compound & symmetry & case & functional & volume [A^3/atom] & experiment \\
\hline
hexagonal GeO4Si & P-6m2, hexagonal & - & SevenNet-0 (machine-learned potential) & 19.1 & - \\
hexagonal Fe4HfTa & P6_3mc, hexagonal & +1.5% biaxial strain parallel to (0001) & PET-OMat-S (machine-learned potential) & 13.8 & - \\
WS2 & P63/mmc & -1% biaxial strain in the (0001) plane & vdW-DF-cx & 17.4 & unstrained WS2 (P63/mmc): volume = 17.68 Å³/atom (diffraction) \\
M'-yttrium orthotantalate & P2/c, monoclinic & -1.5% biaxial strain parallel to (001) & DFT-LDA & 11.5 & unstrained YTaO4 (P2/c): volume = 12.22 Å³/atom (diffraction) \\
rhombohedral CoNiSi4 & R-3m, rhombohedral & uniaxially strained by +0.75% along [0001] & DFT-LDA & 12.4 & - \\
cubic Cl6Rb2ScTl & Fm-3m, cubic & - & DFT (PBEsol) & 32.1 & - \\
orthorhombic O5STi & Pnma, orthorhombic & at 3 GPa & DFT (PBEsol) & 13.3 & O5STi (Pnma) at ambient pressure: volume = 12.95 Å³/atom (298 K, diffraction) \\
α-disodium molybdate & - & -1% biaxial strain parallel to (001) & CHGNet 0.3.0 (machine-learned potential) & 13.9 & unstrained Na2MoO4 (Fd-3m): volume = 13.50 Å³/atom (298 K, diffraction) \\
L12 MnPt3 & Pm-3m & at 6 GPa & PET-OMat-S (machine-learned potential) & 14.7 & MnPt3 (Pm-3m) at ambient pressure: volume = 14.83 Å³/atom (diffraction) \\
triclinic H7Na5O18Se4 & P-1, triclinic & +1.2% biaxial strain parallel to (010) & DFT (PBEsol) & 12.1 & unstrained H7Na5O18Se4 (P-1): volume = 11.94 Å³/atom (diffraction) \\
Nb2Ti2CN3 & Cmmm & -1.5% uniaxial strain along [001] & PET-OMat-S (machine-learned potential) & 10.5 & - \\
trigonal AlAs2Ga & P3m1, trigonal & - & PBE+D3 & 23.2 & - \\
orthorhombic Si2TaTi & Cmmm, orthorhombic & - & PET-OMAD-S (machine-learned potential) & 15.0 & - \\
orthorhombic AuPdSn8 & C222, orthorhombic & -1% biaxial strain parallel to (001) & MACE-MPA-0 (machine-learned potential) & 25.2 & - \\
tetragonal Pb4SSe3 & P4/mmm, tetragonal & - & PET-MAD-S 1.6 (machine-learned potential) & 28.9 & - \\
tetragonal CGeSi2 & P-4m2, tetragonal & -2% biaxial strain parallel to (001) & PBE+D3(BJ) & 14.6 & - \\
thortveitite-type magnesium diarsenate & - & - & DFT (PBEsol) & 11.9 & volume = 11.77 Å³/atom (diffraction) \\
hexagonal AlCNbTi & P-6m2, hexagonal & - & DFT (PBEsol) & 13.9 & - \\
orthorhombic Al2Ga2InSb5 & Imm2, orthorhombic & at 6 GPa & MACE-MPA-0 (machine-learned potential) & 28.1 & - \\
orthorhombic Al3Sb4Y & Pmm2, orthorhombic & - & r2SCAN meta-GGA & 30.6 & - \\
hexagonal AgSn2 & P6/mmm, hexagonal & at 4 GPa & PET-OMAD-S (machine-learned potential) & 22.0 & - \\
Hf3ZrS5Se3 & Cm & - & r2SCAN+D3(BJ) & 23.6 & - \\
tetragonal GeIrLa & I4_1md, tetragonal & uniaxially strained by +1.6% along [001] & PET-OMat-S (machine-learned potential) & 23.1 & - \\
WZ aluminium arsenide & - & - & AM05 & 23.3 & AlAs (F-43m): volume = 22.67 Å³/atom (diffraction) \\
tetragonal Fe2NiRu & P4/mmm, tetragonal & at 10 GPa & DFT (PBE) & 11.6 & - \\
cubic barium calcium tungsten oxide & - & -1.6% biaxial strain parallel to (001) & DFT (PBEsol) & 14.4 & unstrained Ba2CaWO6 (I4/m): volume = 14.81 Å³/atom (diffraction) \\
Al2PAs & P3m1 & - & GFN1-xTB (tight binding) & 21.5 & - \\
trigonal Ga2PSb & P3m1, trigonal & -2% biaxial strain parallel to (0001) & DFT (PBE) & 24.4 & - \\
beta-indium(II) selenide & - & - & PBE+D3(BJ) & 29.5 & - \\
tetragonal CoLa2MnSi2 & P-4m2, tetragonal & - & SevenNet-0 (machine-learned potential) & 20.5 & - \\
Sc6InN7 & R-3m & -3% biaxial strain in the (0001) plane & DFT (PBEsol) & 10.9 & - \\
orthorhombic AsGa4P3 & Amm2, orthorhombic & - & PET-OMat-S (machine-learned potential) & 21.6 & - \\